compound  space group  case  functional  remark  result  experiment
ScNbO4  Cmmm  -1.6% uniaxial strain along [100]  DSH  -  computed E_gap 4.41 eV  ScNbO4 (P2/c): optical gap = 4.8 eV (from a fit with excitons, not a Tauc plot, at room temperature, by diffuse reflectance, on a powder)
trigonal GePbC₂  #156  at p = 4 GPa  LDA  -  volume per atom 14.4 Å³/atom  -
zinc aluminate spinel  -  uniaxially strained by +1% along [110]  GGA-PBEsol  -  strain energy 0.738 meV atom⁻¹; applied uniaxial stress (σ > 0 for tension) 2.723 GPa  -
tetragonal Hf₃B₂  #127  -  GGA-PBEsol  -  density of electronic states g(E) within roughly 0.2 eV on either side of the Fermi level 0.920 states/eV per atom; GH 99.96 GPa; isotropic Young's modulus in the Voigt–Reuss–Hill (VRH) scheme 251.2 GPa; c11 301.4 GPa; c12 102.9 GPa; c13 120.1 GPa  -
Mo3Te4  R-3  +2% uniaxial strain along [0001], other dimensions held  HSE  -  computed E_gap 0.00 eV  unstrained Mo3Te4 (hR15, R-3): band gap = 0 eV (a metal, no gap)
tetragonal Pt₃Co₃MoTi  #115  -0.75% (001) biaxial strain  EAM (force field)  -  strain energy 0.806 meV atom⁻¹; mean in-plane normal stress in the tension-positive convention -1.267 GPa  -
trigonal IrTaBaO₆  #149  -  MACE-MPA-0 (machine-learned potential)  without LO-TO splitting  highest-frequency Γ mode without LO–TO splitting 662 1/cm  -
tetragonal Cu₃NiPt₄  #123  uniaxially strained by -1.5% along [100]  PET-OMat-S (machine-learned potential)  -  strain energy 1.273 meV atom⁻¹; applied uniaxial stress (σ > 0 for tension) -1.917 GPa  -
monoclinic C₆H₃Cl₃  #15  at p = 1 GPa  HSEsol  -  computed direct gap Eg,dir 4.523 eV; harmonic mean of the directional hole effective masses 1.667 m0  -
triclinic ZrHfLi₄Na₄O₈  #2  -  M08-SO  -  computed E_gap 6.87 eV  -
rhombohedral Al₄InPAs₄  #160  -  SCAN  -  volume per atom 23.3 Å³/atom  -
monoclinic SnBePAs  #9  -  PET-OMAD-S (machine-learned potential)  -  bulk modulus B0 68 GPa  -
trigonal VTiHfTe₆  #156  -0.8% (0001) biaxial strain  r²SCAN+D3(BJ)  -  volume per atom 27.4 Å³/atom  -
trigonal Sn₅Te₇  #164  -  LDA  doubtful: it includes the strain energy of another functional's geometry  formation energy per atom -0.19 eV per atom  -
orthorhombic Ce₂N₂Cl₅  #65  at p = 4 GPa  TPSS  doubtful  density of electronic states g(E) within roughly 0.2 eV on either side of the Fermi level 0.870 states/eV per atom  -
tetragonal ZrPb₂O₂Se₂  #139  uniaxially strained by +2% along [110]  r²SCAN+SOC  -  harmonic mean of the directional hole effective masses 0.258 m0; strain energy 5.089 meV atom⁻¹; applied uniaxial stress (σ > 0 for tension) 3.917 GPa  -
monoclinic C₄Cl₆Ge₂O₄Ru  #14  at p = 3 GPa  r²SCAN+rVV10  -  computed direct gap Eg,dir 3.549 eV  -
tetragonal Ni₅Co₃  #123  fixed Co₃Cu₅ cell  r²SCAN  -  density of electronic states g(E) within roughly 0.2 eV on either side of the Fermi level 0.879 states/eV per atom; spin polarization near the Fermi level -65.97 %; maximum atom-resolved spin moment 2.042 Bohr magnetons; orbital magnetic moment μL of the most magnetic species 0.068 Bohr magnetons  -
monoclinic C₂H₄N₄  #9  -  B3LYP  -  computed direct gap Eg,dir 6.823 eV  -
B20 RuGe  #198  uniaxially strained by -0.75% along [001]  GGA-PBEsol  -  strong optical absorption onset E_onset at 10 μm⁻¹ 0.312 eV; reflectivity R(λ = 589 nm) 53.19 %; refractive index at 589 nm 4.336; optical extinction coefficient at a wavelength of 589 nm 2.929; refractive index at 193 nm 2.409; optical extinction coefficient at a wavelength of 193 nm 2.889  -
monoclinic GaMgSiN₃  #9  biaxially strained by +2% in the (001) plane, cell otherwise fixed  r²SCAN  -  electron band mass 0.30 m0  -
monoclinic CuBSSe  #9  at p = 16 GPa  GGA-PBEsol  -  computed direct gap Eg,dir 0.991 eV  -
rhombohedral In₃Rh₄Sc  #166  [1-100]–[0001] shear strain: +2.25%  HSE  -  computed E_gap 0.00 eV  -
Ir2Ni3  I4/mmm  -  PET-OMat-S (machine-learned potential)  -  volume per atom 12.4 Å³/atom  -
V2CrCu  P4/mmm  -  PET-OMat-S (machine-learned potential)  -  volume per atom 12.6 Å³/atom  -
rhombohedral NiTi₃S₆  #148  -  GFN1-xTB (tight binding)  doubtful: it relaxed to a cell whose proportions differ from the given one's by over 8%  volume per atom 17.1 Å³/atom  volume = 16.95 Å³/atom (diffraction)
tetragonal CuCoNb₂  #139  -  PET-OMat-S (machine-learned potential)  -  volume per atom 14.8 Å³/atom  -
cubic STO  #221  -  HSE  -  strong optical absorption onset E_onset at 10 μm⁻¹ 4.154 eV; refractive index at 589 nm 2.224; optical extinction coefficient at a wavelength of 589 nm 0.000; refractive index at 193 nm 2.168  refractive index = 2.41 (cubic, mean index)
hexagonal copper monosulfide  -  -  GGA-PBEsol  -  reflectivity R(λ = 589 nm) 22.18 %; refractive index at 589 nm 2.631; optical extinction coefficient at a wavelength of 589 nm 0.583; refractive index at 193 nm 2.193; optical extinction coefficient at a wavelength of 193 nm 1.508  -
monoclinic ZnSb₂SeSCl₂  #8  -  GGA-PBEsol  without LO-TO splitting  highest-frequency Γ mode without LO–TO splitting 300 1/cm  -
orthorhombic Hf₄CO  #74  -  HSE  -  formation energy per atom -1.16 eV per atom  -
tetragonal Ir₈Mo  #139  -  GGA-PBEsol  -  computed E_gap 0.00 eV  -